DFT results

With GFN1-xTB (tight binding), we obtain for α-Sn (-1.2% biaxial strain in the (111) plane) an atomic volume of 34.0 Å3/atom. In the lab, unstrained Sn (Fd-3m) shows a volume of 34.19 Å³/atom (diffraction). Calculations on ScAl2N3 (space group P3m1) (on the lattice of GaAl2N3) with DFT-PBE yield a calculated smallest direct gap of 3.075 eV.